DFT results

We ran DFT-PBE on the (010) surface of Na3ScCl6 (P21/c) (10.8 Å film) and found that its EA is 3.68 eV.
We ran DFT-PBE on zinc-blende SiGe (F-43m) and found that its length of lattice vector a is 5.612 Å, its mass density is 3.784 g/cm3, its average nearest-neighbor distance ⟨dNN⟩ is 2.430 Å and its smallest separation between two non-hydrogen atoms is 2.430 Å.
When NbAlMo (P3m1) is calculated with PET-MAD-S 1.6 (machine-learned potential), the cell volume per atom is 16.3 Å³ per atom.
When a fluorine substitutional on oxygen (FO) in a sheet of CaH2O2 (12.5% F doping) is calculated with WC, the net spin magnetization integrated over the cell is 1 μ_B and the max. atomic spin moment ms is 0.850 μ_B.
When brookite titanium dioxide is calculated with DFT-PBE, the formation energy is -3.06 eV atom⁻¹. Experiment gives it a formation enthalpy of -941.8 kJ/mol (brookite, 298 K).
When a neutral Pd-on-Sc antisite in L12 ScPd3 (Pm-3m) (32-atom cell, Pd-rich) is calculated with DFT-PBEsol, the formation enthalpy is 0.26 eV.
We ran DFT-PBE on TiW3Cu4 (I4mm) and found that its near-Fermi-level density of states (DOS, window half-width ≈ 0.4 eV) is 0.816 states/eV per atom and its mixing energy relative to TiCu and WCu in the P4/nmm structure is 27.09 meV per atom.
We ran MACE-MPA-0 (machine-learned potential) on a tin substitutional on gallium (SnGa) in CuPt-ordered In0.5Ga0.5As (R3m) (1/7 substitution) and found that its substitutional energy is 0.79 eV.
When GaBNSb (R3m) is calculated with DFT-PBEsol, the near-Fermi-level density of states (DOS, window half-width ≈ 0.2 eV) is 0.129 states/eV per atom.
We ran DFT-PBEsol on a (100)-oriented ordered Hf0.5Ti0.5MoSi2 surface (C2/m) (18.8 Å thick) and found that its vacuum work function is 4.02 eV.
We ran DFT-r2SCAN on N substituting for O (4-fold site) in La2O3 (C2/m) (under -2.4% of biaxial strain in the (10-10) plane, 1 in 24) and found that its net spin magnetization integrated over the cell is 1 μ_B and its max. atomic spin moment ms is 0.656 μ_B.
When the (001) surface of NiO (Fm-3m) (6.3 Å film) is calculated with RPBE (remark: not the ground state), the near-Fermi-level density of states (DOS, window half-width ≈ 0.2 eV) is 0.769 states/eV per atom, the DOS spin polarization near EF is -14.22 % and the max. atomic spin moment ms is 1.427 μ_B.
When a (110)-oriented Si3C surface (Imm2) (12.9 Å thick) is calculated with DFT-r2SCAN, the average nearest-neighbor distance ⟨dNN⟩ is 1.887 Å, the slab thickness between the outermost nuclei is 12.25 Å and the minimum distance between any two atoms is 1.776 Å.
When a (11-20)-oriented Cs2GeCS surface (P-6m2) (7.1 Å thick) is calculated with DFT-PBEsol (remark: doubtful: the cells may differ in a second way, such as a distortion that only some of them made, so their differences needn't come from the stated change), the near-Fermi-level density of states (DOS, window half-width ≈ 0.2 eV) is 0.847 states/eV per atom.
We ran DFT-PBEsol on a neutral Si vacancy (8-fold site) in C49 TiSi2 (Cmcm) (30-atom cell, Si-rich) and found that its formation enthalpy is 1.56 eV.
When In3Sb (Pmm2) is calculated with DFT-r2SCAN, the cell volume per atom is 27.8 Å³ per atom.
When a (001)-oriented W2Mo surface (I4/mmm) (14.2 Å thick) is calculated with BLYP, the vacuum work function is 3.24 eV.
We ran PBEsol+D3 on a (110) film of indium antimonide (thickness ≈ 9 Å, As substituted for the outermost Sb) and found that its ionization potential (IP) is 4.74 eV.
When a (100) film of tin dioxide (thickness ≈ 7 Å, S substituted for the outermost O) is calculated with PBE0@PBE, the EA is 5.32 eV.
We ran DFT-PBE on a (0001)-oriented AgAl surface (R-3m) (9.0 Å thick) and found that its average nearest-neighbor distance ⟨dNN⟩ is 2.786 Å, its slab thickness between the outermost nuclei is 6.675 Å and its minimum distance between any two atoms is 2.786 Å.
We ran PET-OMat-S (machine-learned potential) on ordered PtSi0.5Ge0.5 (Pmc2_1) and found that its formation energy is -0.55 eV atom⁻¹.
When ordered Al0.5Ga0.5Sb0.25As0.75 (Cmm2) is calculated with GFN1-xTB (tight binding), the bulk elastic modulus is 60 GPa.
When the (100) surface of PbSbO2Cl (Cmcm) (5.7 Å film) is calculated with r2SCAN+rVV10 (remark: doubtful: it includes the strain energy of another functional's geometry), the surface energy is 0.62 J/m².
We ran DFT-PBEsol on Br substituting for Se in Mg2HgS2Se (P3m1) (1 in 4) and found that its calculated max. energy gap near EF is 0.808 eV and its calculated E_gap (HOMO-LUMO) is 0.000 eV.
We ran DFT-r2SCAN on ordered Hf0.5Ti2.5WC4 (C2/m) and found that its near-Fermi-level density of states (DOS, window half-width ≈ 0.4 eV) is 0.249 states/eV per atom.
When a neutral selenium-on-sulfur antisite (SeS) (site 1 of 3) in ordered TlSe0.125S0.5Te0.375 (Cmm2) (32 atoms per supercell) is calculated with DFT-PBEsol, the average nearest-neighbor outward relaxation at the defect site is 0.018 Å and the largest displacement magnitude among host-lattice atoms is 0.060 Å.
When a (11-20)-oriented MnFeTe2 surface (P-3m1) (4.1 Å thick) is calculated with DFT-PBEsol, the near-Fermi-level density of states (DOS, window half-width ≈ 0.2 eV) is 1.576 states/eV per atom, the DOS spin polarization near EF is -14.88 % and the max. atomic spin moment ms is 3.453 μ_B.
When an oxygen substitutional on nitrogen (ON) in delta-tungsten mononitride (P-6m2) (1/18 substitution) is calculated with DFT-PBEsol, the substitutional energy is -0.27 eV.
We ran LAK on Sn substituting for Zr in Zr2VN3 (P-3m1) (25% Sn) (remark: doubtful) and found that its near-Fermi-level density of states (DOS, window half-width ≈ 0.4 eV) is 0.372 states/eV per atom.
When a (100)-oriented ordered Ga0.8Al0.2P surface (Imm2) (7.8 Å thick) is calculated with PBE0@PBE, the EA is 3.55 eV.
We ran HSE06@PBE on ordered Mg0.25Zn0.75O (P3m1) and found that its calculated electronic band gap is 2.99 eV. As measured, Mg0.25Zn0.75O (alloy, P63mc) has a band gap of 3.83 eV (film, optical absorption).
When Hf2Ti2NbN5 (Imm2) is calculated with SevenNet-0 (machine-learned potential), the formation energy is -1.64 eV atom⁻¹.